Relaxed structures from a DFT study of cubic SrTiO3 (Pm-3m) with Y on 6.25% of the Sr sites (1.0×10²¹ cm⁻³); periodic array of neutral dopants, at the undoped r2SCAN lattice

They can include metastable forms, forms that only their symmetry keeps from distorting, and reference structures, such as a clean host or a free molecule. Many lattices were held, and may come from another functional.

A doped cell (48 O, 15 Sr, 16 Ti and 1 Y atoms), relaxed in r2SCAN on the undoped crystal's lattice:
80
Lattice="0 7.8133 7.8133 7.8133 0 7.8133 7.8133 7.8133 0" pbc="T T T"
Y 0 0 0
O 1.896 1.896 0
Sr 3.907 3.907 0
O 5.917 5.917 0
O 1.896 0 1.896
O 0 1.896 1.896
O 7.813 5.917 1.896
O 5.917 7.813 1.896
Ti 1.954 1.954 1.954
Ti 5.859 5.859 1.954
Sr 3.907 0 3.907
Sr 0 3.907 3.907
Sr 3.907 3.907 3.907
Sr 7.813 3.907 3.907
O 5.869 5.869 3.901
O 9.758 5.869 3.901
Sr 3.907 7.813 3.907
Sr 7.813 7.813 3.903
O 5.869 9.758 3.901
O 9.758 9.758 3.901
O 5.917 0 5.917
O 7.813 1.896 5.917
Ti 5.859 1.954 5.859
O 5.869 3.901 5.869
O 9.758 3.901 5.869
O 0 5.917 5.917
Ti 1.954 5.859 5.859
O 3.901 5.869 5.869
Ti 5.866 5.866 5.866
O 7.813 5.861 5.861
Ti 9.761 5.866 5.866
O 11.726 5.869 5.869
O 1.896 7.813 5.917
O 5.861 7.813 5.861
O 9.766 7.813 5.861
O 3.901 9.758 5.869
Ti 5.866 9.761 5.866
O 7.813 9.766 5.861
Ti 9.761 9.761 5.866
O 11.726 9.758 5.869
O 5.869 11.726 5.869
O 9.758 11.726 5.869
O 5.917 1.896 7.813
Sr 3.907 3.907 7.813
Sr 7.813 3.903 7.813
O 1.896 5.917 7.813
O 5.861 5.861 7.813
O 9.766 5.861 7.813
Sr 3.903 7.813 7.813
Sr 7.813 7.813 7.813
Sr 11.724 7.813 7.813
O 5.861 9.766 7.813
O 9.766 9.766 7.813
Sr 7.813 11.724 7.813
O 5.869 3.901 9.758
O 9.758 3.901 9.758
O 3.901 5.869 9.758
Ti 5.866 5.866 9.761
O 7.813 5.861 9.766
Ti 9.761 5.866 9.761
O 11.726 5.869 9.758
O 5.861 7.813 9.766
O 9.766 7.813 9.766
O 3.901 9.758 9.758
Ti 5.866 9.761 9.761
O 7.813 9.766 9.766
Ti 9.761 9.761 9.761
O 11.726 9.758 9.758
Ti 13.672 9.768 9.768
O 5.869 11.726 9.758
O 9.758 11.726 9.758
Ti 9.768 13.672 9.768
O 5.869 5.869 11.726
O 9.758 5.869 11.726
Sr 7.813 7.813 11.724
O 5.869 9.758 11.726
O 9.758 9.758 11.726
Sr 11.72 11.72 11.72
Ti 9.768 9.768 13.672
Ti 13.672 13.672 13.672

A doped cell (48 O, 15 Sr, 16 Ti and 1 Y atoms), relaxed in r2SCAN on the undoped crystal's lattice:
80
Lattice="0 7.8133 7.8133 7.8133 0 7.8133 7.8133 7.8133 0" pbc="T T T"
Ti 5.888 5.858 1.943
Ti 1.931 1.941 1.959
O 5.76 3.907 2.105
O 9.661 7.813 2.186
O 2.031 2.13 3.925
Sr 0.014 3.918 3.908
Sr 3.915 3.915 3.903
O 2.005 5.701 3.917
O 5.781 6.052 3.906
Sr 7.781 7.814 3.904
Sr 11.685 7.815 3.881
O 5.786 9.575 3.905
O 5.919 3.902 5.698
O 9.81 7.814 5.714
Ti 5.847 1.972 5.845
Ti 1.959 5.863 5.847
O 7.812 5.908 5.801
O 7.812 9.72 5.807
O 11.731 5.824 5.938
Ti 5.863 5.875 5.858
Ti 9.758 5.864 5.855
Ti 5.865 9.755 5.858
Ti 9.759 9.767 5.855
O 11.731 9.803 5.933
O 9.7 3.883 6.049
O 3.891 5.805 5.971
O 5.813 7.814 6.024
O 3.891 9.822 5.966
O 13.694 7.813 6.138
O 9.702 11.743 6.051
O 5.974 2.119 7.819
Sr 3.952 3.889 7.822
Sr 7.836 3.917 7.834
O 5.925 5.71 7.814
O 9.715 6.011 7.817
O 1.728 6.174 7.834
Sr 3.877 7.815 7.805
Sr 7.808 7.813 7.806
Sr 11.707 7.814 7.803
O 1.733 9.454 7.834
O 9.72 9.616 7.817
O 5.921 9.918 7.814
Sr 3.952 11.74 7.82
Sr 7.836 11.713 7.834
O 5.976 13.507 7.819
O 13.969 7.814 9.457
O 9.876 3.903 9.586
O 5.942 7.814 9.623
O 9.876 11.723 9.586
Ti 5.855 5.865 9.749
Ti 9.772 5.862 9.747
O 3.89 5.955 9.673
O 11.745 5.997 9.707
O 11.746 9.63 9.711
O 3.891 9.673 9.679
Ti 5.853 9.764 9.749
Ti 9.768 9.767 9.746
O 7.815 5.773 9.823
Ti 13.697 9.77 9.756
O 7.817 9.855 9.817
Ti 9.747 13.689 9.772
O 7.821 2.101 9.889
O 9.681 7.813 9.915
O 13.573 11.721 9.918
O 7.82 13.526 9.894
O 5.799 6.031 11.73
Sr 7.794 7.814 11.679
Sr 11.676 7.815 11.711
O 5.805 9.597 11.73
O 9.814 9.926 11.73
Sr 7.828 11.711 11.722
Sr 11.728 11.714 11.716
O 9.848 13.498 11.739
O 9.825 7.813 13.508
O 13.731 11.724 13.51
O 7.807 6.013 13.655
O 7.807 9.611 13.662
Ti 9.774 9.766 13.661
Ti 13.659 13.658 13.658
Y 7.761 7.817 15.423
